We ran HSE06 + SOC on n-type conduction in NaIO3 (Pnma) and found that its 300 K Seebeck coefficient when doped to 1e+18 carriers per cubic centimeter is -603 μV/K, its 300 K Seebeck coefficient when doped to 1e+19 carriers per cubic centimeter is -406 μV/K, its 300 K Seebeck coefficient when doped to 1e+20 carriers per cubic centimeter is -214 μV/K and its 300 K Seebeck coefficient when doped to 1e+21 carriers per cubic centimeter is -69 μV/K.
We ran r2SCAN and r2SCAN+rVV10 on Bi3InTe6 (R3m) and found that its largest ωLO among the polar modes is 155 cm^-1.
We ran r2SCAN meta-GGA on ZrV2Se4 (Cm) (at 300 K) and found that its median mean free path of heat-carrying phonons is 42 nm, its median speed of heat-carrying phonons is 2.4 km s⁻¹ and its median relaxation time τ of the heat carriers is 15 ps.
We ran r2SCAN meta-GGA on Al(SeO4)F (C2/c) (at a temperature of 600 K) and found that its lattice contribution to the thermal conductivity is 3.2 W/(m·K), its isotope-pure lattice thermal conductivity (LTC) is 3.2 W/(m·K), its κph with boundary scattering for 100 nm grains is 2.9 W/(m·K), its lattice thermal diffusivity is 1.0 mm²/s, its CV per unit volume is 3.07 MJ/(m³ K) and its heat-capacity-weighted anharmonic linewidth (% of frequency) is 4.1.
When LiGdSe2 (R-3m) is calculated with r2SCAN meta-GGA, the average on-site force constant of Li is 13 N/m, the average on-site force constant of Gd is 124 N/m and the average on-site force constant of Se is 86 N/m.
We ran r2SCAN+rVV10 on As2TeSe2 (R3m) and found that its ΔHf is -0.07 eV per atom.
We ran r2SCAN meta-GGA on BaZr4(AsO4)6 (R-3) (remark: without LO-TO splitting) and found that its highest phonon wavenumber at q = 0 (without LO–TO splitting) is 999 cm^-1.
We ran HSE06 + SOC on CaMgGe (Pnma) and found that its undoped Seebeck coefficient α at 300 K (scattering rate ∝ DOS) is 406 μV/K, its undoped Seebeck coefficient α at 600 K (scattering rate ∝ DOS) is 196 μV/K and its undoped Seebeck coefficient α at 900 K (scattering rate ∝ DOS) is 125 μV/K.
When ordered Ba0.5Sr0.5AgP (P-3m1) is calculated with HSE06 + SOC, the a-axis electrical conductivity per relaxation time σ/τ of the undoped material at 600 K is 0.015 ×10¹⁸ per Ω m s, the a-axis electrical conductivity per relaxation time σ/τ of the undoped material at 900 K is 0.27 ×10¹⁸ per Ω m s, the σcc/τ at zero doping and T = 600 K is 0.0023 ×10¹⁸ per Ω m s and the σcc/τ at zero doping and T = 900 K is 0.039 ×10¹⁸ per Ω m s.
We ran r2SCAN+rVV10 and r2SCAN on Mg2In2SeS4 (P-3m1) and found that its electron Fröhlich parameter αe is 0.877, its electron-polaron binding energy Eb is 27 meV, its polaron-renormalized electron effective mass is 0.23 m_0 and its average LO phonon energy is 30 meV.
We ran HSE06 hybrid DFT on CrF3 (R-3c) and found that its ε_inf is 2.58, its n is 1.61, its birefringence δ is 0.027, its sub-bandgap reflectance is 0.054 and its electronic dipole polarizability is 3.82 Å³ per formula unit. When it is measured, the refractive index is 1.582 (at 589 nm, greatest principal value).
We ran r2SCAN+rVV10 and r2SCAN on RbSrCl3 (Pnma) and found that its wavenumber ν̃ of the most intense IR line is 217 cm^-1, its IIR of the strongest band is 130 km/mol, its total IR intensity is 613 km/mol and its largest ωLO among the polar modes is 262 cm^-1.
When SrPtO3 (Cmcm) is calculated with r2SCAN meta-GGA, the average on-site force constant of Sr is 148 N/m, the average on-site force constant of Pt is 590 N/m and the average on-site force constant of O is 213 N/m.
When hole transport in AgZnPS4 (I-4) is calculated with HSE06 + SOC, the 900 K Seebeck coefficient when doped to 1e+18 carriers per cubic centimeter is 773 μV/K, the 900 K Seebeck coefficient when doped to 1e+19 carriers per cubic centimeter is 575 μV/K, the 900 K Seebeck coefficient when doped to 1e+20 carriers per cubic centimeter is 378 μV/K and the 900 K Seebeck coefficient when doped to 1e+21 carriers per cubic centimeter is 194 μV/K.
We ran r2SCAN+rVV10 and r2SCAN on In2GeS (I-42d) (remark: signs depend on the cell's orientation) and found that its piezoelectric coefficient d14 is 5.6 pC/N and its piezoelectric coefficient d36 is 2.7 pC/N.
We ran r2SCAN meta-GGA on SrIn2SnO6 (R-3) and found that its square root of the c-axis mean-square displacement (MSD) of O at 298 K is 0.087 Å and its O RMS displacement ⊥ c at 298 K is 0.075 Å.
We ran HSE06 + SOC on electrons in PdSO4 (C2/c) and found that its 900 K Seebeck coefficient when doped to 1e+18 carriers per cubic centimeter is -770 μV/K, its 900 K Seebeck coefficient when doped to 1e+19 carriers per cubic centimeter is -572 μV/K, its 900 K Seebeck coefficient when doped to 1e+20 carriers per cubic centimeter is -374 μV/K and its 900 K Seebeck coefficient when doped to 1e+21 carriers per cubic centimeter is -180 μV/K.
We ran r2SCAN + SOC on n-type conduction in K2CuCl3 (Pnma) and found that its 900 K Seebeck coefficient when doped to 1e+18 carriers per cubic centimeter is -538 μV/K, its 900 K Seebeck coefficient when doped to 1e+19 carriers per cubic centimeter is -341 μV/K and its 900 K Seebeck coefficient when doped to 1e+20 carriers per cubic centimeter is -158 μV/K.
When BaSb (P-6m2) is calculated with r2SCAN+rVV10, the square root of the c-axis mean-square displacement (MSD) of Ba at 298 K is 0.121 Å, the Ba RMS displacement ⊥ c at 298 K is 0.112 Å, the square root of the c-axis mean-square displacement (MSD) of Sb at 298 K is 0.112 Å and the Sb RMS displacement ⊥ c at 298 K is 0.119 Å.
We ran r2SCAN meta-GGA on LaAuOS (Cmme) (at a temperature of 300 K) and found that its median mean free path of heat-carrying phonons is 15 nm, its median speed of heat-carrying phonons is 1.7 km s⁻¹ and its median relaxation time τ of the heat carriers is 9.4 ps.
When holes in BaTi4(PO4)6 (R-3) is calculated with HSE06 + SOC (remark: The holes are so heavy that they may hop rather than move in bands, which the calculation assumes), the 900 K Seebeck coefficient when doped to 1e+18 carriers per cubic centimeter is 855 μV/K, the 900 K Seebeck coefficient when doped to 1e+19 carriers per cubic centimeter is 656 μV/K, the 900 K Seebeck coefficient when doped to 1e+20 carriers per cubic centimeter is 458 μV/K and the 900 K Seebeck coefficient when doped to 1e+21 carriers per cubic centimeter is 260 μV/K.
When BeSe (P42/mnm) (at a temperature of 600 K) is calculated with r2SCAN meta-GGA, the third- to second-order force ratio F3/F2 in percent at classical thermal displacements is 25, the 100 × τ_4ph⁻¹/τ_total⁻¹ for heat-carrying modes is 13 and the percentage of lattice thermal conductivity from wave-like tunnelling is 1.
When C49 HfSi2 (Cmcm) is calculated with PBEsol + SOC, the unscreened plasma energy ħω_pl is 3.7 eV, the Fermi-surface rms of the electron group velocity is 0.62 ×10⁶ m/s, the ω_log is 24 meV, the Allen–Dynes root-mean-square phonon frequency ω2 is 30 meV, the EPC constant λ × second moment of the phonon energy ⟨ω²⟩ is 200 meV² and the λ-weighted median phonon energy is 25 meV. In the lab, HfSi2 (Cmcm) shows a plasma energy of 1.5 eV (Drude parameters from optical data collated by Nava et al.).
When Ti2Ir3In2 (R-3m) is calculated with PBEsol + SOC, the phonon energy at which the cumulative resistivity at 77 K reaches 50% of its total is 13 meV.